DFT-PBE gives Al3Pb [Pm-3m] a bulk elastic modulus of 50 GPa. PET-OMAD-S (machine-learned potential) gives Ti3BPb [Pm-3m] a bulk elastic modulus of 123 GPa. DFT-PBEsol predicts that AlB$_2$N$_3$ [I$\bar{4}$m2] (-1.6% biaxial strain in the (001) plane) has a bulk elastic modulus of 329 GPa. MACE-MPA-0+D3(BJ) (machine-learned potential) gives Al$_3$BN$_2$P$_2$ [P$\bar{4}$m2] a bulk elastic modulus of 134 GPa. Measurements on Rb (Im-3m) at ambient pressure find a bulk modulus of 2.61 GPa (isothermal, diamond anvil cell XRD). PET-OMAD-S (machine-learned potential) predicts that body-centered cubic rubidium (at 6 GPa) has a bulk elastic modulus of 20 GPa. DFT-PBEsol predicts that CaPd2Si2 [I4/mmm] has a bulk elastic modulus of 116 GPa. PET-OMAD-S (machine-learned potential) predicts that BaClI [P4/nmm] has a bulk elastic modulus of 27 GPa. DFT-PBEsol gives CaF2-type AuGa$_2$ (on the lattice of PtGa2) a bulk elastic modulus of 134 GPa. PET-OMat-S (machine-learned potential) gives IrRhPt$_2$ [P3m1] a bulk elastic modulus of 257 GPa. DFT-PBEsol gives Cs2KLa3S6 [C2/m] a bulk elastic modulus of 40 GPa. Experimentally, BAs (F-43m) has a bulk modulus of 148 GPa (cubic). DFT-PBEsol predicts that cubic BAs [F-43m] has a bulk elastic modulus of 141 GPa. PET-OMAD-S (machine-learned potential) predicts that BaGaGeH [P3m1] has a bulk elastic modulus of 45 GPa. DFT-PBEsol predicts that B2 RhGa has a bulk elastic modulus of 212 GPa. DFT-PBE predicts that ordered CaTe$_{0.25}$S$_{0.75}$ [Pm$\bar{3}$m] has a bulk elastic modulus of 49 GPa. DFT-PBEsol gives Fe2ZrSi2 [I4/mmm] a bulk elastic modulus of 198 GPa. Experimentally, TiO2 (I41/amd) has a bulk modulus of 190 GPa (anatase, 298 K, isothermal). DFT-PBEsol predicts that anatase TiO2 [I41/amd] has a bulk elastic modulus of 190 GPa. In the lab, MgAg (Pm-3m) shows a bulk modulus of 66.2 GPa (beta', single crystal, 250 K, from single-crystal elastic constants). optB88-vdW predicts that B2 MgAg [Pm$\bar{3}$m] has a bulk elastic modulus of 68 GPa. DFT-PBEsol predicts that chalcopyrite LiGaTe2 [I-42d] (at 1 GPa) has a bulk elastic modulus of 34 GPa. In experiments on ZnS (P63mc) at ambient pressure, the bulk modulus is 80 GPa (energy-dispersive x-ray diffraction in a diamond anvil cell). DFT-PBEsol gives hexagonal zinc sulfide (at 4 GPa) a bulk elastic modulus of 97 GPa. SevenNet-l3i5 (machine-learned potential) predicts that TaRuCo$_2$ [P4/mmm] has a bulk elastic modulus of 221 GPa. DFT-PBEsol predicts that Sc3InC [Pm-3m] (on the lattice of Ti3InC) has a bulk elastic modulus of 225 GPa. PET-OMat-S (machine-learned potential) gives TaMo$_5$Pt$_2$ [P$\bar{4}$m2] a bulk elastic modulus of 240 GPa. Experiment gives MgF2 (rutile, P42/mnm) at ambient pressure a bulk modulus of 99.57 GPa (polycrystal, 298 K, isothermal, ultrasonic pulse). DFT-PBEsol predicts that sellaite (magnesium fluoride) (at 6 GPa) has a bulk elastic modulus of 128 GPa. DFT-PBEsol predicts that D022 niobium trialuminide has a bulk elastic modulus of 134 GPa. DFT-PBEsol predicts that BePd$_2$ [I4/mmm] has a bulk elastic modulus of 194 GPa. DFT-PBEsol gives Rb3KBr4 [Pm-3m] a bulk elastic modulus of 14 GPa. PET-OMAD-S (machine-learned potential) gives LuHf$_2$B$_6$ [R$\bar{3}$m] a bulk elastic modulus of 250 GPa. Experimentally, Ge (Fd-3m) has a bulk modulus of 77 GPa (experimental reference value). DFT-PBEsol gives hexagonal-diamond germanium a bulk elastic modulus of 66 GPa. DFT-PBEsol gives Sr$_2$Bi [I4/mmm] a bulk elastic modulus of 27 GPa. Experiment gives YS (Fm-3m) at ambient pressure a bulk modulus of 93 GPa. PET-OMAD-S (machine-learned potential) gives rock-salt YS [Fm-3m] (at 1 GPa) a bulk elastic modulus of 101 GPa. PET-OMAD-S (machine-learned potential) gives ordered Ba$_{0.25}$Ca$_{0.75}$S [Pm$\bar{3}$m] a bulk elastic modulus of 55 GPa. In experiments on unstrained AlAs (zincblende, F-43m), the bulk modulus is 77 GPa. DFT-PBEsol gives zinc-blende aluminum arsenide (-0.75% biaxial strain in the (001) plane) a bulk elastic modulus of 74 GPa.